| crystal | symmetry | case | theory | remark | result | measured |
|---|---|---|---|---|---|---|
| η-Mn3N2 | - | - | PBEsol+SOC | - | density of states within about 0.4 eV of the Fermi level 0.515 states/eV per atom; largest spin moment on one atom 3.163 μB; largest orbital moment on one atom, in size 0.014 μB | ordered moment = 3.4 μB (for Mn, 11 K, neutron powder diffraction) |
| V2Co3Al | P4/mmm | - | WC | - | magnetic moment 0.66 μB/atom | - |
| Na2SrPbBr6 | R3 | - | r2SCAN+rVV10+SOC | - | volume 32.6 Å³/atom | - |
| MgGaAlSeSTe2 | P1 | - | HISS | - | calculated band gap 3.00 eV | - |
| KLiSnS2 | C2/m | at 4 GPa | HSE | - | calculated smallest direct gap 2.614 eV | - |
| BaLu2As2 | I4/mmm | fixed BaSc2As2 cell | HSE | - | density of states within about 0.2 eV of the Fermi level 0.656 states/eV per atom | - |
| HfTiSi2 | Amm2 | - | rev-vdW-DF2 | - | calculated band gap 0.00 eV | - |
| Mn3Pt2 | P4/mmm | - | GGA-PBEsol | not the ground state; doubtful | density 13.54 g/cm³; mean distance to the nearest neighbour 2.606 Å; lattice constant a 2.813 Å; lattice constant c 17.20 Å; mean distance from the Pt site to its first shell of neighbours 2.774 Å | - |
| CrMo2Fe6Si3 | Immm | - | r²SCAN | doubtful: it relaxed to a cell whose proportions differ from the given one's by over 8% | volume 11.8 Å³/atom | - |
| Co4Nb3V | I4/mmm | - | PET-OMat-S (machine-learned potential) | - | volume 13.6 Å³/atom | - |
| Ti2CdN | Cmcm | - | r2SCAN+rVV10 | - | calculated band gap 0.00 eV | - |
| Mg2SiO4 | P-3m1 | biaxial ε∥ = +1%, (0001) plane | PET-OMat-S (machine-learned potential) | - | mean lattice thermal conductivity at 300 K 5.469 W/(m K); lattice thermal conductivity across the c axis at 300 K 3.512 W/(m K); lattice thermal conductivity along the c axis at 300 K 9.383 W/(m K); mean lattice thermal conductivity at 300 K with a single isotope of each element 5.550 W/(m K) | unstrained Mg2SiO4 (forsterite, Pnma): thermal conductivity = 5.1 W/(m K) (average value), thermal conductivity = 3.3 W/(m K) (ceramic) |